Computed values

With EAM (force field), we obtain for Fe3Co3Pd2Ni4 in Cm (+3.6% uniaxial strain along [100]) a V/N of 12.0 Å^3/atom. With GGA-PBEsol, we obtain for ordered Al0.5Ga0.5BN2 in P-42m a V/N of 8.2 Å^3/atom. Calculations on ordered CuSe0.25Te0.75 in P-6m2 with GGA-PBEsol (remark: doubtful) yield a V/N of 18.9 Å^3/atom. Calculations on Ba2ScSbO6 in P4/mmm (P4/mmm ordering, 33% unlike pairs) with GGA-PBE yield a V/N of 14.4 Å^3/atom. With GGA-PBEsol, we obtain for Li16Sb2N8O in R-3 a V/N of 10.0 Å^3/atom. Calculations on HfCrNbN3 in Imm2 (at 16 GPa) with GGA-PBEsol yield a V/N of 9.7 Å^3/atom. Calculations on Ni2Al5 in R-3m (-0.8% (0001) biaxial strain) with GGA-PBEsol yield a V/N of 13.8 Å^3/atom. Calculations on cubic Rb3Bi (ε_[111] = +1.5%, uniaxial) with GGA-PBE yield a V/N of 48.3 Å^3/atom. With GGA-PBE, we obtain for TmCo2Ge3 in Pbcm a V/N of 15.8 Å^3/atom. Calculations on Na2HgI4 in I-4 (-1% (001) biaxial strain) with r²SCAN yield a V/N of 43.8 Å^3/atom. Calculations on dimolybdenum nitride in R-3m with DFT-LDA yield a V/N of 11.6 Å^3/atom. In experiments on Mo2N (I41/amd), the volume is 11.76 Å³/atom (diffraction). Calculations on TiCo6Ge3Si3 in P3m1 with GGA-PBEsol yield a V/N of 11.9 Å^3/atom. With CHGNet 0.3.0 (machine-learned potential), we obtain for Si2CGe in Cm (-2% (001) biaxial strain) (remark: doubtful: it relaxed to a cell whose proportions differ from the given one's by over 8%) a V/N of 14.6 Å^3/atom. Calculations on Si3CO8 in C2/m (at 4 GPa) with GGA-PBE yield a V/N of 7.8 Å^3/atom. Calculations on Sr2AgAuP2 in P-6m2 with GGA-PBE yield a V/N of 23.7 Å^3/atom. Calculations on trigermanium tetranitride in I-43d with PBE+D3(BJ) yield a V/N of 11.5 Å^3/atom. Calculations on beta-Ta in P42/mnm with EAM (force field) yield a V/N of 18.2 Å^3/atom. Experiment gives Ta (P-421m) a volume of 18.44 Å³/atom (295 K, diffraction). With GGA-PBEsol, we obtain for ordered Ga0.75Al0.25P in Pmm2 a V/N of 20.2 Å^3/atom. With PET-OMat-S (machine-learned potential), we obtain for β-quartz germanium oxide in P6222 a V/N of 16.8 Å^3/atom. In the lab, GeO2 (P42/mnm) shows a volume of 9.23 Å³/atom (diffraction). With PBE+U, we obtain for Eu6Pt13Ga4 in Im-3m a V/N of 20.1 Å^3/atom. Calculations on ordered SrZrTe0.5Se2.5 in Amm2 with MACE-MPA-0 (machine-learned potential) yield a V/N of 30.5 Å^3/atom. Calculations on omega-columbium with GGA-PBE yield a V/N of 18.4 Å^3/atom. When Nb (Im-3m) is measured, the volume is 18.07 Å³/atom (diffraction). Calculations on ZrPt2Se6 in P-3m1 (ε_[1-100] = +1%, uniaxial) with PBE+D3(BJ) yield a V/N of 21.5 Å^3/atom. Calculations on CaYAl8 in Cmmm (ε_[010] = +2.4%, uniaxial) with GGA-PBE yield a V/N of 20.6 Å^3/atom.